Simulation summary

At the r²SCAN level, a two-dimensional crystal of InCl₃ shows an ionization potential (IP) of 8.6 eV.
At the PBE level, Rh2CoSi4 (Pnma) shows an a-axis lattice constant of 18.60 Å, a lattice parameter b of 3.585 Å and a unit-cell edge length c of 5.745 Å.
According to HSE06@PBE, Ga₄AlAs₅ (Imm2) has a calculated bandgap energy of 1.4 eV. In experiments on Al0.2Ga0.8As (alloy, F-43m), the band gap is 1.76 eV (film, low temperature, -400 mV bias, photocurrent onset).
According to PBEsol, Y2Mn2O7 (Fd-3m) (+1.5% biaxial strain in the (001) plane) has an average electron effective mass of 1.08 m_0.
At the HSE06@PBE level, Mg₃S₂Se (P3̄m1) (-1% biaxial strain in the (11-20) plane) shows a calculated bandgap energy of 3.0 eV.
According to PBE, Pd₂Ni₂SiGe₃ (Pm) has a shortest bond length from Ge to its first coordination sphere of 2.356 Å and a distance from Ge to its farthest first-shell neighbor of 2.793 Å.
According to PET-OMAD-S (machine-learned potential), InAl₃As₄ (P4̄m2) has an atomic volume of 24 A^3/atom.
According to PBEsol, a two-dimensional crystal of AlTaSe₂Te₂ (+1.5% uniaxial strain along a shortest lattice vector) (remark: doubtful) has a workfunction of 4.9 eV.
At the r²SCAN level, a two-dimensional crystal of BiInSe₃ shows a calculated bandgap energy of 0.9 eV.
At the PBEsol level, YSc₃O₆ (R3) (remark: doubtful) shows an average electron effective mass of 1.61 m_0.
At the PET-OMat-S (machine-learned potential) level, cubic perovskite LaAlO₃ (-1.6% uniaxial strain along [111]) shows an atomic volume of 11 A^3/atom. Measurements on unstrained LaAlO3 (Pm-3m) find a volume of 11.08 Å³/atom (diffraction).
At the HSE06 level, Zn₄S₃Te (P3m1) shows a calculated bandgap energy of 1.3 eV.
At the PW91 level, Ba₂ZrTiO₆ (Fm3̄m) shows a calculated direct band gap of 2.383 eV.
At the LDA level, ZrHfO₄ (P4̄m2) shows an a-axis lattice constant of 3.544 Å, a unit-cell edge length c of 5.096 Å, a ρ of 8.658 g/cm³ and a nearest-neighbor distance averaged over all atoms of 2.062 Å.
At the AM05 level, Ga₃AlN₄ (Pm) shows a calculated bandgap energy of 2.4 eV. Experimentally, Ga3AlN4 (alloy, P63mc) has a band gap of 3.95 eV (film, 106 nm, 300 K, spectroscopic ellipsometry).
At the PET-OMAD-S (machine-learned potential) level, 4H-ZnS (started as P63mc) shows an energy relative to the R3m (form 1) phase of 0.39 meV atom⁻¹.